Relaxed structures from a DFT study of interstitial Mn in GaP (F-43m)

They can include metastable forms and reference structures, such as a clean host or a free molecule. Learned potentials proposed many of the starting structures, and made any amorphous part.

A periodic cell (Ga27MnP27, charge +3, atomic moments summing to 2.1 μB), relaxed in r2SCAN with forces of up to 0.13 eV/Å left:
55
Lattice="-8.178 0 8.178 0 8.178 8.178 -8.178 8.178 0" pbc="T T T"
Ga -2.708 2.728 0.048
Ga -0.085 0.117 0.085
Ga -5.479 5.47 0.133
Ga -2.67 0.117 2.669
Ga -0.054 2.722 2.692
Ga -5.461 2.751 2.755
Ga -8.176 5.471 2.752
Ga -2.753 5.459 2.755
Ga -5.469 8.17 2.753
P -4.104 4.093 4.108
P -6.821 6.812 4.108
P -9.537 9.559 4.135
Ga -5.465 0.126 5.462
Ga -8.177 2.749 5.469
Ga -2.752 2.75 5.463
Ga -10.799 5.462 5.455
Ga -5.464 5.459 5.465
Ga -0.124 5.469 5.48
Ga -8.179 8.171 5.459
Ga -2.751 8.17 5.47
Ga -5.465 10.771 5.47
P -6.823 4.093 6.826
P -9.542 6.829 6.842
P -4.105 6.812 6.825
P -12.263 9.55 6.845
P -6.846 9.517 6.849
P -9.567 12.25 6.847
Ga -5.468 2.748 8.177
Ga -8.177 5.457 8.178
Ga -2.75 5.471 8.178
Ga -10.909 8.189 8.197
Ga -5.458 8.171 8.18
Ga -8.191 10.907 8.194
P -6.84 6.829 9.547
P -4.133 9.558 9.542
P -12.26 12.25 9.54
P -9.556 4.122 9.554
P -12.264 6.83 9.565
P -9.551 9.544 9.552
P -14.972 9.555 9.57
P -6.844 12.251 9.572
P -9.554 14.976 9.557
Ga -5.452 5.467 10.804
Ga -8.198 8.19 10.91
Ga -10.911 10.903 10.913
P -9.56 6.829 12.269
P -12.262 9.521 12.264
P -6.845 9.551 12.264
P -14.958 12.258 12.333
P -9.536 12.25 12.261
P -12.249 14.982 12.267
Mn -13.655 13.715 13.632
P -9.568 9.557 14.976
P -12.333 12.28 14.953
P -15.021 14.987 15.035

A periodic cell (Ga27MnP27, charge +3, atomic moments summing to 3.7 μB), relaxed in r2SCAN:
55
Lattice="-8.178 0 8.178 0 8.178 8.178 -8.178 8.178 0" pbc="T T T"
Ga -0.076 0.089 0.077
Ga -2.689 2.699 0.064
Ga -5.468 5.469 0.125
Ga -2.679 0.091 2.679
Ga -0.063 2.7 2.689
Ga -5.461 2.753 2.748
Ga -8.18 5.471 2.749
Ga -2.752 5.46 2.752
Ga -5.472 8.177 2.752
P -4.102 4.088 4.107
P -6.824 6.809 4.108
P -9.547 9.548 4.127
Ga -5.468 0.14 5.467
Ga -8.184 2.751 5.472
Ga -2.746 2.751 5.464
Ga -10.806 5.469 5.462
Ga -5.463 5.46 5.464
Ga -0.124 5.472 5.471
Ga -8.178 8.18 5.458
Ga -2.751 8.177 5.472
Ga -5.461 10.805 5.464
P -6.823 4.09 6.826
P -9.536 6.834 6.845
P -4.104 6.808 6.826
P -6.839 9.527 6.842
P -12.263 9.559 6.848
P -9.565 12.255 6.845
Ga -5.471 2.751 8.185
Ga -8.179 5.457 8.179
Ga -2.746 5.471 8.182
Ga -10.91 8.197 8.196
Ga -5.456 8.18 8.178
Ga -8.191 10.911 8.193
P -6.843 6.835 9.537
P -12.264 12.254 9.541
P -9.555 4.116 9.556
P -12.262 6.835 9.57
P -14.983 9.545 9.562
P -9.552 9.547 9.553
P -4.125 9.548 9.55
P -6.842 12.254 9.568
P -9.554 14.976 9.558
Ga -5.459 5.471 10.805
Ga -8.196 8.197 10.91
Ga -10.912 10.912 10.912
P -9.569 6.834 12.263
P -12.262 9.525 12.264
P -6.847 9.561 12.263
P -15.016 12.24 12.271
P -9.539 12.254 12.266
P -12.251 15.014 12.257
Mn -13.647 13.68 13.641
P -9.56 9.545 14.984
P -12.267 12.241 15.019
P -15.032 15.013 15.038

A periodic cell (Ga27MnP27, charge +1, atomic moments summing to 3.7 μB), relaxed in r2SCAN with forces of up to 0.11 eV/Å left:
55
Lattice="-8.178 0 8.178 0 8.178 8.178 -8.178 8.178 0" pbc="T T T"
Ga 0 0 0.001
Ga -5.463 5.463 0.001
Ga -2.705 0.027 2.71
Ga -5.45 2.73 2.729
Ga -8.181 5.463 2.719
Ga -2.729 5.45 2.729
Ga -5.46 8.176 2.72
Ga -8.18 10.89 2.72
P -4.089 4.088 4.092
P -6.814 6.81 4.094
P -9.537 9.546 4.097
Ga -8.188 8.168 5.428
Ga -5.47 0.027 5.473
Ga -2.728 2.729 5.451
Ga -5.452 5.451 5.451
Ga -0.005 5.465 5.467
Ga -10.848 5.569 5.509
Ga -2.719 8.176 5.46
Ga -5.562 10.803 5.549
P -6.812 4.085 6.812
P -4.091 6.809 6.814
P -12.262 9.547 6.819
P -9.541 12.259 6.816
P -9.501 6.83 6.858
P -6.855 9.477 6.867
Ga -5.462 2.714 8.177
Ga -8.172 5.41 8.188
Ga -2.712 5.464 8.174
Ga -10.931 8.169 8.171
Ga -5.421 8.163 8.195
Ga -8.178 10.924 8.181
Ga -2.719 10.894 8.177
P -9.546 4.084 9.548
P -12.264 6.809 9.544
P -6.837 6.823 9.521
P -14.995 9.535 9.54
P -9.495 9.478 9.503
P -4.091 9.548 9.541
P -12.251 12.253 9.532
P -6.814 12.262 9.546
P -9.54 14.999 9.541
Ga -10.81 10.806 10.799
Ga -5.492 5.546 10.866
Ga -8.164 8.163 10.936
P -9.544 6.809 12.266
P -6.817 9.548 12.265
P -12.267 9.557 12.27
P -15.004 12.252 12.285
Mn -12.279 12.269 12.264
P -9.557 12.254 12.262
P -12.26 15.061 12.275
Ga -8.182 10.894 13.638
P -9.539 9.534 14.997
P -12.275 12.253 14.981
P -14.994 14.999 14.996

A periodic cell (Ga27MnP27, charge -1, atomic moments summing to 2.4 μB), relaxed in r2SCAN:
55
Lattice="-8.178 0 8.178 0 8.178 8.178 -8.178 8.178 0" pbc="T T T"
Ga -2.708 0.025 2.693
P -4.076 4.076 4.082
P -6.809 6.801 4.08
P -9.523 9.542 4.083
Ga -5.442 5.443 5.444
Ga -8.178 8.164 5.445
Ga -5.448 10.813 5.439
Ga -5.428 0.027 5.452
Ga -10.89 10.892 5.451
Ga -8.174 13.589 5.483
P -6.805 4.077 6.811
P -9.539 6.798 6.8
P -4.075 6.799 6.811
P -12.246 9.53 6.819
P -6.815 9.508 6.817
P -9.528 12.246 6.821
Ga -8.186 0.014 8.175
Ga -8.171 5.449 8.174
Ga -10.89 8.164 8.169
Ga -5.442 8.163 8.179
Ga -13.614 10.893 8.175
Ga -8.165 10.885 8.174
Ga -10.888 13.613 8.171
Ga -5.471 13.611 8.198
P -9.536 4.081 9.529
P -12.257 6.802 9.527
P -6.788 6.79 9.544
P -14.977 9.535 9.539
P -9.518 9.511 9.539
P -4.084 9.554 9.514
P -12.233 12.243 9.53
P -6.817 12.252 9.54
P -9.532 14.974 9.531
Ga -8.163 2.74 10.895
Ga -10.89 5.448 10.896
Ga -13.618 8.16 10.889
Ga -8.154 8.152 10.904
Ga -10.886 10.88 10.895
Ga -5.448 10.893 10.896
Ga -13.575 13.589 10.878
Ga -8.173 13.619 10.894
P -9.528 12.251 12.246
P -12.229 15.027 12.234
P -9.51 6.787 12.271
P -12.245 9.508 12.25
P -6.806 9.526 12.26
P -14.962 12.23 12.268
Ga -10.883 8.154 13.616
Ga -8.169 10.894 13.617
Mn -13.627 13.572 13.611
Ga -10.876 13.61 13.588
P -9.544 9.542 14.975
P -12.301 12.258 14.952
P -14.992 15.027 15.008
Ga -10.91 10.934 16.32

A periodic cell (Ga27MnP27, charge -1, atomic moments summing to 3.4 μB), relaxed in r2SCAN:
55
Lattice="-8.178 0 8.178 0 8.178 8.178 -8.178 8.178 0" pbc="T T T"
Ga -2.717 0.009 2.717
Ga -8.164 5.47 2.708
P -4.089 4.09 4.09
P -6.807 6.838 4.086
P -9.535 9.539 4.093
Ga -8.169 2.734 5.437
Ga -5.448 5.47 5.45
Ga -8.215 8.14 5.445
Ga -5.449 0.008 5.451
Ga -10.853 5.48 5.461
Ga -10.896 10.905 5.456
Ga -8.17 13.624 5.453
Ga -5.61 10.736 5.624
P -6.807 4.092 6.812
P -9.541 6.79 6.833
P -4.084 6.84 6.807
P -12.261 9.539 6.815
P -9.534 12.273 6.817
P -6.941 9.428 6.937
Ga -8.17 0.025 8.166
Ga -8.175 5.421 8.188
Ga -2.714 5.466 8.166
Ga -5.443 8.138 8.212
Ga -10.917 8.158 8.164
Ga -13.612 10.914 8.175
Ga -8.203 10.912 8.2
P -9.544 4.083 9.546
P -12.272 6.828 9.545
P -9.486 9.471 9.491
P -4.091 9.539 9.533
P -14.986 9.563 9.539
P -12.227 12.268 9.508
P -6.816 12.273 9.533
P -9.527 15.014 9.524
P -6.819 6.784 9.56
Ga -10.792 10.85 10.802
Ga -10.905 5.465 10.904
Ga -5.459 5.466 10.88
Ga -13.603 8.232 10.925
Ga -8.162 8.154 10.921
Ga -16.341 10.917 10.927
Ga -5.455 10.905 10.894
P -9.496 12.271 12.23
P -9.544 6.827 12.272
P -6.811 9.539 12.262
P -12.281 9.671 12.281
P -14.977 12.228 12.333
Mn -12.312 12.216 12.328
P -12.26 15.039 12.267
Ga -10.927 8.229 13.598
P -9.54 9.563 14.982
P -12.324 12.239 14.966
P -14.993 15.004 14.992
Ga -10.925 10.92 16.337
Ga -13.63 13.627 16.343

A periodic cell (Ga27MnP27, charge -3), relaxed in r2SCAN:
55
Lattice="-8.178 0 8.178 0 8.178 8.178 -8.178 8.178 0" pbc="T T T"
Ga -0.042 0.009 0.04
Ga -2.741 0.017 2.746
P -4.083 4.077 4.091
P -6.813 6.824 4.081
P -9.519 9.567 4.089
Ga -5.45 5.453 5.448
Ga -8.165 8.201 5.461
Ga -10.91 10.876 5.473
Ga -8.159 13.636 5.57
P -6.813 4.064 6.802
P -9.527 6.818 6.793
P -4.082 6.831 6.807
P -12.288 9.459 6.758
P -6.805 9.589 6.784
P -9.557 12.255 6.823
Ga -5.458 8.226 8.144
Ga -13.627 10.829 8.133
Ga -8.182 5.449 8.174
Ga -10.927 8.141 8.164
Ga -8.187 10.902 8.184
Ga -10.9 13.617 8.167
Ga -5.52 13.603 8.205
P -12.289 6.795 9.55
P -6.805 6.845 9.493
P -9.542 9.497 9.54
P -4.082 9.567 9.524
P -12.245 12.212 9.467
P -9.525 4.082 9.554
P -14.997 9.553 9.559
P -6.825 12.243 9.573
P -9.57 14.978 9.566
Ga -5.414 5.437 10.773
Ga -10.88 5.471 10.909
Ga -8.164 8.145 10.925
Ga -13.608 8.208 10.906
Ga -10.901 10.893 10.891
Ga -5.467 10.869 10.923
Ga -8.178 13.615 10.9
Ga -16.267 10.982 10.982
P -9.502 12.223 12.246
P -14.963 12.463 12.204
P -12.22 14.924 12.186
P -9.523 6.803 12.315
P -6.763 9.457 12.299
P -12.301 9.613 12.292
Ga -10.908 8.219 13.605
Ga -8.155 10.838 13.616
Ga -13.669 11.03 13.64
Ga -10.851 13.607 13.594
Ga -13.633 16.147 13.638
Mn -13.865 13.528 13.902
P -9.561 9.558 15.005
P -12.225 12.388 14.978
P -15.047 15.087 15.119
Ga -10.952 10.986 16.305

A periodic cell (Ga27MnP27, charge -3, atomic moments summing to 2.1 μB), relaxed in r2SCAN with forces of up to 0.12 eV/Å left:
55
Lattice="-8.178 0 8.178 0 8.178 8.178 -8.178 8.178 0" pbc="T T T"
Ga -8.063 5.525 2.682
Ga -8.148 10.926 2.802
P -4.076 4.113 4.077
P -6.754 6.924 4.07
P -9.545 9.512 4.098
Ga -8.149 2.762 5.386
Ga -5.431 5.513 5.431
Ga -10.889 10.908 5.445
Ga -8.281 8.054 5.455
Ga -5.745 10.494 5.779
P -4.068 6.926 6.75
P -6.78 4.108 6.783
P -9.625 6.654 6.784
P -12.245 9.528 6.797
P -9.509 12.306 6.767
P -7.07 9.274 7.075
Ga -2.683 5.527 8.063
Ga -10.881 8.133 8.137
Ga -13.563 10.938 8.149
Ga -2.8 10.927 8.148
Ga -8.159 0.095 8.155
Ga -8.185 5.4 8.197
Ga -13.602 5.52 8.18
Ga -8.198 10.964 8.195
Ga -5.448 8.05 8.283
P -12.132 12.313 9.393
P -9.453 9.482 9.458
P -4.093 9.512 9.547
P -14.952 9.621 9.541
P -6.767 12.306 9.509
P -9.496 15.035 9.497
P -9.559 4.049 9.563
P -6.774 6.653 9.638
P -12.262 6.886 9.563
Ga -10.763 10.909 10.765
Ga -10.885 5.492 10.884
Ga -8.134 8.13 10.884
Ga -5.445 10.907 10.888
Ga -13.523 13.434 10.926
Ga -10.91 16.318 10.913
Ga -13.503 8.361 10.958
P -9.393 12.317 12.134
P -6.796 9.529 12.248
P -12.227 9.896 12.227
P -9.561 6.885 12.263
P -12.262 14.967 12.263
P -15.039 12.211 12.432
Mn -12.787 12.08 12.796
Ga -10.957 8.361 13.497
Ga -10.914 13.441 13.53
Ga -8.176 5.511 13.594
Ga -13.585 16.345 13.586
P -9.541 9.623 14.949
P -12.432 12.227 15.048
P -14.991 15.055 14.988

A periodic cell (Ga27MnP27, charge +5, atomic moments summing to 2.4 μB), relaxed in r2SCAN with forces of up to 0.14 eV/Å left:
55
Lattice="-8.178 0 8.178 0 8.178 8.178 -8.178 8.178 0" pbc="T T T"
Ga -2.669 2.659 0.031
Ga -0.096 0.092 0.078
Ga -5.446 5.426 0.121
Ga -2.636 0.097 2.608
Ga -0.07 2.652 2.636
Ga -5.445 2.723 2.722
Ga -8.152 5.427 2.732
Ga -2.737 5.435 2.717
Ga -5.454 8.147 2.729
P -4.088 4.06 4.075
P -6.807 6.769 4.081
P -9.53 9.514 4.117
Ga -5.454 0.141 5.428
Ga -2.744 2.717 5.431
Ga -10.763 5.426 5.436
Ga -5.444 5.437 5.434
Ga -0.146 5.428 5.428
Ga -8.153 8.145 5.431
Ga -2.741 8.154 5.431
Ga -5.451 10.754 5.431
P -6.808 4.057 6.796
P -9.524 6.797 6.817
P -4.088 6.776 6.793
P -12.242 9.524 6.825
P -6.828 9.489 6.815
P -9.555 12.216 6.815
Ga -5.459 2.715 8.145
Ga -8.16 5.432 8.143
Ga -2.746 5.428 8.136
Ga -5.444 8.148 8.139
Ga -10.892 8.167 8.171
Ga -8.177 10.881 8.161
P -9.543 4.089 9.518
P -12.251 6.798 9.542
P -6.837 6.805 9.506
P -14.952 9.514 9.536
P -9.543 9.515 9.52
P -4.126 9.522 9.51
P -12.247 12.216 9.505
P -6.831 12.216 9.539
P -9.539 14.911 9.528
Ga -5.458 5.428 10.73
Ga -8.193 8.176 10.869
Ga -10.898 10.881 10.88
P -9.556 6.802 12.229
P -12.251 9.491 12.232
P -6.841 9.528 12.218
P -9.524 12.214 12.232
P -14.979 12.218 12.261
P -12.263 14.924 12.254
Ga -8.158 10.899 13.612
Mn -13.64 13.641 13.599
P -9.544 9.516 14.935
P -12.277 12.222 14.959
P -14.985 14.926 14.976

A periodic cell (Ga27MnP27, charge +5, atomic moments summing to 3.7 μB), relaxed in r2SCAN with forces of up to 0.11 eV/Å left:
55
Lattice="-8.178 0 8.178 0 8.178 8.178 -8.178 8.178 0" pbc="T T T"
Ga -0.077 0.049 0.039
Ga -2.672 2.664 0.03
Ga -5.445 5.435 0.105
Ga -2.661 0.057 2.627
Ga -0.068 2.655 2.633
Ga -5.447 2.724 2.722
Ga -8.163 5.444 2.721
Ga -2.74 5.436 2.723
Ga -5.454 8.159 2.724
P -4.091 4.055 4.078
P -6.806 6.773 4.072
P -9.533 9.504 4.101
Ga -5.449 0.102 5.43
Ga -2.739 2.72 5.427
Ga -10.776 5.434 5.435
Ga -5.449 5.445 5.437
Ga -0.13 5.427 5.424
Ga -8.158 8.153 5.431
Ga -2.743 8.158 5.434
Ga -5.448 10.781 5.436
P -6.806 4.052 6.792
P -9.521 6.795 6.814
P -4.087 6.776 6.795
P -12.243 9.517 6.82
P -6.825 9.49 6.812
P -9.553 12.214 6.818
Ga -5.46 2.716 8.147
Ga -8.161 5.432 8.144
Ga -2.742 5.438 8.146
Ga -5.447 8.153 8.145
Ga -10.894 8.17 8.17
Ga -8.176 10.89 8.166
P -9.544 4.085 9.518
P -12.249 6.797 9.54
P -6.834 6.798 9.509
P -14.966 9.5 9.525
P -9.538 9.507 9.521
P -4.118 9.513 9.514
P -12.247 12.21 9.51
P -6.828 12.218 9.538
P -9.541 14.931 9.523
Ga -5.459 5.428 10.749
Ga -8.188 8.174 10.88
Ga -10.894 10.888 10.884
P -9.556 6.797 12.233
P -12.251 9.494 12.233
P -6.833 9.519 12.23
P -14.995 12.205 12.246
P -9.521 12.215 12.231
P -12.238 14.957 12.228
Ga -8.164 10.9 13.618
Mn -13.641 13.65 13.596
P -9.547 9.508 14.943
P -12.259 12.218 14.974
P -15.009 14.956 15

A periodic cell (Ga27MnP27, charge -2, atomic moments summing to 2 μB), relaxed in r2SCAN:
55
Lattice="-8.178 0 8.178 0 8.178 8.178 -8.178 8.178 0" pbc="T T T"
Ga -5.452 5.452 0.038
P -4.071 4.071 4.083
P -6.807 6.805 4.083
P -9.535 9.52 4.079
Ga -10.857 5.449 5.428
Ga -5.442 5.439 5.445
Ga -10.891 10.868 5.446
Ga -8.164 8.181 5.45
Ga -8.19 13.618 5.457
P -6.804 4.07 6.813
P -9.523 6.814 6.808
P -4.078 6.804 6.81
P -12.262 9.496 6.793
P -6.792 9.554 6.789
P -9.53 12.247 6.803
Ga -8.174 5.443 8.178
Ga -10.894 8.165 8.173
Ga -5.448 8.185 8.161
Ga -13.613 10.864 8.162
Ga -8.161 10.897 8.168
Ga -10.887 13.607 8.167
Ga -8.18 16.328 8.17
P -9.532 4.062 9.529
P -6.801 6.816 9.524
P -14.982 9.523 9.526
P -9.527 9.529 9.538
P -4.073 9.525 9.529
P -12.252 12.242 9.519
P -6.799 12.244 9.547
P -9.527 14.96 9.528
P -12.254 6.818 9.551
Ga -10.881 5.439 10.891
Ga -5.422 5.438 10.852
Ga -13.619 8.182 10.905
Ga -8.163 8.163 10.903
Ga -16.336 10.891 10.907
Ga -10.898 10.898 10.903
Ga -5.434 10.867 10.902
Ga -8.167 13.61 10.894
Ga -10.887 16.32 10.881
P -15.019 12.31 12.202
P -12.226 15.002 12.226
P -9.536 6.814 12.267
P -6.785 9.498 12.272
P -12.271 9.55 12.271
P -9.517 12.246 12.262
Ga -10.902 8.183 13.621
Ga -13.621 10.945 13.615
Ga -8.156 10.868 13.619
Mn -13.623 13.511 13.619
Ga -13.614 16.275 13.628
P -9.534 9.534 14.985
P -12.235 12.326 15.013
P -15.006 15.003 15.024
Ga -10.92 10.909 16.322

A periodic cell (Ga27MnP27, atomic moments summing to 3 μB), relaxed in r2SCAN with forces of up to 0.16 eV/Å left:
55
Lattice="-8.178 0 8.178 0 8.178 8.178 -8.178 8.178 0" pbc="T T T"
Ga -2.679 0.073 2.68
Ga -2.722 5.436 2.721
P -4.083 4.071 4.088
P -6.803 6.799 4.077
P -9.505 9.557 4.094
Ga -10.845 5.45 5.397
Ga -5.444 5.441 5.446
Ga -8.169 8.158 5.44
Ga -5.443 10.78 5.443
Ga -10.897 10.892 5.451
Ga -8.218 13.619 5.49
P -6.8 4.067 6.805
P -9.529 6.795 6.803
P -4.073 6.797 6.808
P -12.257 9.511 6.801
P -6.816 9.499 6.824
P -9.54 12.241 6.831
Ga -8.2 0.064 8.198
Ga -8.164 5.437 8.166
Ga -10.897 8.154 8.163
Ga -5.436 8.155 8.175
Ga -13.611 10.887 8.164
Ga -8.17 10.88 8.175
Ga -10.89 13.623 8.179
Ga -5.488 13.624 8.217
P -9.532 4.084 9.531
P -12.257 6.793 9.529
P -6.799 6.792 9.535
P -9.525 9.504 9.533
P -4.092 9.556 9.511
P -12.236 12.237 9.527
P -6.825 12.243 9.544
P -9.528 14.996 9.533
P -14.97 9.55 9.552
Ga -8.159 2.746 10.897
Ga -13.618 8.156 10.889
Ga -8.157 8.152 10.903
Ga -10.886 10.875 10.89
Ga -5.449 10.893 10.901
Ga -13.567 13.625 10.852
Ga -8.175 13.624 10.893
P -12.24 9.499 12.246
P -9.522 12.239 12.241
P -12.177 15.012 12.184
P -9.527 6.791 12.259
P -6.794 9.51 12.265
P -14.949 12.247 12.298
Ga -10.885 8.155 13.622
Ga -8.161 10.887 13.614
Mn -13.617 13.606 13.616
Ga -13.609 16.319 13.619
P -12.298 12.258 14.94
P -9.553 9.554 14.973
P -15.05 15.004 15.05
Ga -10.907 10.926 16.335

A periodic cell (Ga27MnP27, charge +2, atomic moments summing to 4.4 μB), relaxed in r2SCAN:
55
Lattice="-8.178 0 8.178 0 8.178 8.178 -8.178 8.178 0" pbc="T T T"
Ga -0.071 0.073 0.072
Ga -2.688 2.687 0.07
Ga -5.461 5.464 0.121
Ga -2.687 0.072 2.688
Ga -5.461 2.748 2.749
Ga -0.069 2.687 2.688
Ga -8.183 5.467 2.747
Ga -2.751 5.457 2.751
Ga -5.472 8.176 2.751
P -4.102 4.097 4.106
P -6.823 6.813 4.105
P -9.552 9.549 4.127
Ga -5.465 0.126 5.466
Ga -8.184 2.746 5.471
Ga -2.747 2.747 5.463
Ga -10.808 5.465 5.468
Ga -5.463 5.457 5.464
Ga -0.12 5.464 5.462
Ga -8.177 8.177 5.456
Ga -2.75 8.176 5.473
Ga -5.464 10.807 5.465
P -6.822 4.096 6.826
P -9.534 6.842 6.847
P -4.102 6.813 6.825
P -6.842 9.532 6.844
P -12.262 9.565 6.847
P -9.565 12.262 6.842
Ga -5.47 2.745 8.185
Ga -8.179 5.454 8.179
Ga -2.744 5.466 8.184
Ga -10.91 8.195 8.196
Ga -5.454 8.177 8.177
Ga -8.192 10.912 8.193
P -6.845 6.843 9.535
P -12.265 12.261 9.542
P -9.554 4.12 9.556
P -12.261 6.841 9.571
P -4.125 9.55 9.555
P -14.985 9.55 9.56
P -9.551 9.553 9.553
P -6.84 12.262 9.568
P -9.555 14.984 9.558
Ga -5.467 5.465 10.806
Ga -8.196 8.195 10.91
Ga -10.911 10.911 10.912
P -9.57 6.842 12.263
P -12.263 9.533 12.265
P -6.846 9.566 12.264
P -15.025 12.245 12.258
P -9.54 12.261 12.267
P -12.253 15.022 12.257
Mn -13.645 13.658 13.643
P -9.557 9.55 14.988
P -12.255 12.245 15.029
P -15.032 15.024 15.036

A periodic cell (Ga27MnP27, charge +4, atomic moments summing to 1.2 μB), relaxed in r2SCAN with forces of up to 0.16 eV/Å left:
55
Lattice="-8.178 0 8.178 0 8.178 8.178 -8.178 8.178 0" pbc="T T T"
Ga -0.09 0.108 0.091
Ga -2.684 2.722 0.053
Ga -5.473 5.465 0.162
Ga -2.653 0.128 2.632
Ga -0.068 2.697 2.663
Ga -5.466 2.758 2.762
Ga -8.175 5.472 2.763
Ga -2.759 5.462 2.764
Ga -5.468 8.17 2.765
P -4.108 4.094 4.111
P -6.822 6.808 4.113
P -9.544 9.556 4.146
Ga -5.455 0.147 5.451
Ga -8.172 2.755 5.472
Ga -2.76 2.759 5.468
Ga -10.776 5.468 5.456
Ga -5.465 5.464 5.469
Ga -0.138 5.473 5.469
Ga -8.177 8.17 5.461
Ga -2.749 8.175 5.47
Ga -5.462 10.777 5.477
P -6.82 4.093 6.827
P -4.102 6.812 6.819
P -6.849 9.517 6.846
P -9.557 12.252 6.849
P -9.542 6.832 6.851
P -12.258 9.551 6.855
Ga -5.47 2.753 8.178
Ga -8.177 5.458 8.175
Ga -2.756 5.467 8.168
Ga -10.911 8.193 8.206
Ga -5.455 8.174 8.17
Ga -8.191 10.906 8.197
P -6.849 6.841 9.533
P -4.145 9.567 9.536
P -12.252 12.248 9.541
P -9.556 4.135 9.559
P -12.261 6.834 9.576
P -14.959 9.54 9.562
P -9.55 9.544 9.551
P -6.854 12.248 9.578
P -9.555 14.954 9.556
Ga -5.462 5.473 10.765
Ga -8.201 8.197 10.908
Ga -10.909 10.903 10.916
P -9.562 6.834 12.262
P -12.261 9.523 12.269
P -6.851 9.553 12.259
P -9.536 12.245 12.262
P -14.959 12.265 12.32
P -12.28 14.948 12.298
Mn -13.675 13.695 13.628
P -9.557 9.55 14.972
P -12.336 12.295 14.965
P -14.995 14.968 15.026

A periodic cell (Ga27MnP27, charge +4, atomic moments summing to 4.4 μB), relaxed in r2SCAN:
55
Lattice="-8.178 0 8.178 0 8.178 8.178 -8.178 8.178 0" pbc="T T T"
Ga -0.074 0.084 0.075
Ga -2.689 2.703 0.065
Ga -5.472 5.471 0.122
Ga -2.682 0.088 2.682
Ga -0.065 2.703 2.689
Ga -8.182 5.478 2.748
Ga -5.471 8.192 2.748
Ga -5.462 2.757 2.751
Ga -2.752 5.472 2.752
P -4.103 4.086 4.108
P -6.822 6.806 4.105
P -9.549 9.544 4.127
Ga -5.465 0.13 5.465
Ga -8.182 2.754 5.469
Ga -2.748 2.755 5.466
Ga -10.806 5.47 5.458
Ga -5.465 5.473 5.467
Ga -0.123 5.473 5.474
Ga -8.18 8.189 5.458
Ga -2.746 8.193 5.471
Ga -5.464 10.816 5.466
P -6.823 4.083 6.827
P -9.537 6.826 6.843
P -4.101 6.806 6.825
P -6.84 9.52 6.843
P -12.263 9.552 6.847
P -9.567 12.249 6.847
Ga -5.468 2.753 8.184
Ga -8.179 5.466 8.18
Ga -2.745 5.477 8.185
Ga -10.912 8.203 8.196
Ga -5.456 8.188 8.181
Ga -8.193 10.92 8.195
P -6.842 6.827 9.538
P -12.26 12.248 9.539
P -9.555 4.114 9.557
P -12.266 6.827 9.569
P -14.986 9.544 9.56
P -9.552 9.537 9.553
P -4.124 9.545 9.551
P -6.844 12.249 9.571
P -9.555 14.975 9.559
Ga -5.455 5.471 10.805
Ga -8.196 8.204 10.911
Ga -10.911 10.918 10.912
P -9.567 6.828 12.266
P -12.265 9.522 12.267
P -6.846 9.553 12.263
P -15.021 12.237 12.265
P -9.537 12.248 12.263
P -12.248 15.011 12.254
Mn -13.648 13.665 13.639
P -9.557 9.544 14.987
P -12.262 12.238 15.023
P -15.033 15.012 15.038

A periodic cell (Ga27MnP27, charge +1, atomic moments summing to 3.6 μB), relaxed in r2SCAN:
55
Lattice="-8.178 0 8.178 0 8.178 8.178 -8.178 8.178 0" pbc="T T T"
Ga -5.44 8.173 2.738
Ga -2.777 5.509 2.766
Ga -8.187 10.918 2.804
P -4.088 4.073 4.085
P -6.828 6.816 4.075
P -9.546 9.525 4.094
Ga -5.414 5.501 5.401
Ga -2.757 8.162 5.417
Ga -8.173 8.178 5.453
Ga -10.898 10.902 5.451
Ga -5.452 10.894 5.453
Ga -8.18 13.617 5.453
P -6.764 4.099 6.79
P -9.546 6.812 6.802
P -4.082 6.812 6.825
P -12.25 9.52 6.801
P -6.811 9.533 6.814
P -9.536 12.254 6.812
Mn -8.172 2.715 8.193
Ga -8.181 5.498 8.173
Ga -10.896 8.175 8.178
Ga -5.45 8.18 8.176
Ga -13.537 10.907 8.165
Ga -8.174 10.897 8.175
Ga -2.775 10.915 8.173
Ga -10.896 13.617 8.169
Ga -5.45 13.615 8.179
Ga -8.173 16.232 8.17
P -12.278 6.82 9.524
P -6.803 6.81 9.544
P -15.006 9.52 9.512
P -9.535 9.532 9.537
P -4.083 9.529 9.544
P -6.81 12.253 9.538
P -9.572 4.111 9.589
P -12.251 12.27 9.55
P -9.55 14.963 9.551
Ga -8.177 8.175 10.895
Ga -10.895 10.894 10.897
Ga -5.45 10.898 10.895
Ga -13.625 13.626 10.903
Ga -8.17 13.613 10.896
Ga -10.901 16.349 10.902
P -9.526 6.815 12.272
P -12.268 9.547 12.259
P -6.8 9.521 12.256
P -14.977 12.271 12.276
P -9.544 12.265 12.259
P -12.26 14.985 12.262
Ga -8.165 10.906 13.563
Ga -10.903 13.625 13.624
Ga -13.621 16.346 13.623
P -9.522 9.485 14.998
P -12.269 12.267 14.98
P -14.971 14.962 14.973
